1. orthorhombic CoPt2Ni (space group Cmmm), +2% biaxial strain in the (010) plane: GGA-PBE volume 13.7 Å³/atom
2. rhombohedral Li8GeO6 (space group R-3), +0.8% biaxial strain in the (0001) plane: GGA-PBEsol volume 8.1 Å³/atom; vs lab value: unstrained Li8GeO6 (P63cm): volume = 9.37 Å³/atom (diffraction)
3. rhombohedral ordered ScIn0.5Ga0.5Se3 (space group R3), -2% biaxial strain in the (0001) plane: SevenNet-0 (machine-learned potential) volume 24.1 Å³/atom
4. cubic Mg2Pb (space group Fm-3m): SevenNet-0 (machine-learned potential) volume 27.7 Å³/atom; vs lab value: volume = 26.38 Å³/atom (293 K, diffraction)